{"compound": "Cs2SnPbCl6", "space_group": "P4/mmm", "method": "PBE", "computed smallest direct gap [eV]": 1.306}
{"compound": "NaNO3", "space_group": "R32", "system": "+6.75% shear deformation between [1-100] and [0001]", "method": "HSE06", "computed smallest direct gap [eV]": 5.370}
{"compound": "Zr2SrBaO6", "space_group": "R3m", "method": "HSE06@PBE", "computed smallest direct gap [eV]": 5.197}
{"compound": "Sc4YN5", "space_group": "C2/m", "system": "biaxially strained by +2% in the (001) plane", "method": "PBE0", "computed smallest direct gap [eV]": 2.525}
{"compound": "AlGa2N3", "space_group": "P3m1", "system": "biaxially strained by +1.6% in the (10-10) plane", "method": "PBE+D3(BJ)", "computed smallest direct gap [eV]": 2.215, "experimental value": "AlGa2N3 (alloy, P63mc): band gap = 4.09 eV (film, photoluminescence peak)"}
{"compound": "Ge4SSe3", "space_group": "Pmc21", "system": "-3% uniaxial strain along [100], other dimensions held", "method": "rev-vdW-DF2", "computed smallest direct gap [eV]": 0.670}
{"compound": "ZrFe2PbO6", "space_group": "R3", "method": "PBEsol", "computed smallest direct gap [eV]": 0.926}
{"compound": "ZnCdMg2O4", "space_group": "P3m1", "system": "biaxially strained by -1% in the (11-20) plane", "method": "PBEsol", "computed smallest direct gap [eV]": 0.936}
{"compound": "ZrHfCa2O6", "space_group": "Fm-3m", "system": "using the Pb2HfZrO6 cell parameters", "method": "PBE", "computed smallest direct gap [eV]": 3.461}
{"compound": "CuCsO", "space_group": "Cmcm", "method": "PBEsol", "computed smallest direct gap [eV]": 1.118}
{"compound": "TiZrBa2O6", "space_group": "P4mm", "system": "biaxially strained by -1.5% in the (001) plane", "method": "B3LYP", "computed smallest direct gap [eV]": 4.447}
{"compound": "Si2N2O", "space_group": "Cmc2_1", "system": "biaxially strained by -1% in the (001) plane", "method": "HSE06@PBE", "computed smallest direct gap [eV]": 6.813}
{"compound": "Li8SiO6", "space_group": "P6_3cm", "method": "HSE06@PBE", "computed smallest direct gap [eV]": 6.361}
{"compound": "RbSnBr3", "space_group": "Pm-3m", "system": "-1% biaxial strain in the (111) plane", "method": "GW (G0W0 from PBE)", "computed smallest direct gap [eV]": 1.192}
{"compound": "Ge3Si3N8", "space_group": "C2", "system": "biaxially strained by +2% in the (010) plane", "method": "RPBE+D3", "computed smallest direct gap [eV]": 2.906}
{"compound": "ScCdInO4", "space_group": "R3m", "system": "at 12 GPa", "method": "PBE", "computed smallest direct gap [eV]": 1.452}
{"compound": "tetragonal InLiO2", "system": "biaxially strained by -1.2% in the (001) plane", "method": "HSE06@PBE", "computed smallest direct gap [eV]": 3.741}
{"compound": "2H-SnS2", "space_group": "P-3m1", "method": "PBE0@PBE", "computed smallest direct gap [eV]": 3.260, "experimental value": "smallest direct gap = 2.88 eV (optical measurement)"}
{"compound": "B2AsSb", "space_group": "P3m1", "method": "GW (G0W0 from PBE)", "computed smallest direct gap [eV]": 1.761}
{"compound": "AlYLa2O6", "space_group": "P-6m2", "method": "mBJ", "computed smallest direct gap [eV]": 5.293}
{"compound": "HfZrO4", "space_group": "P-4m2", "system": "+2.4% biaxial strain in the (001) plane, other dimensions held", "method": "GW (G0W0 from LDA)", "computed smallest direct gap [eV]": 5.786}
{"compound": "MoWO6", "space_group": "P2_1/m", "system": "biaxially strained by -1% in the (001) plane", "method": "PBE", "computed smallest direct gap [eV]": 1.972}
{"compound": "Mg3Al2N4", "space_group": "C2/c", "system": "-2.25% biaxial strain in the (010) plane", "method": "HSE06@PBE", "computed smallest direct gap [eV]": 4.198}
{"compound": "TaAlO4", "space_group": "I-4m2", "method": "PBE0", "computed smallest direct gap [eV]": 4.740}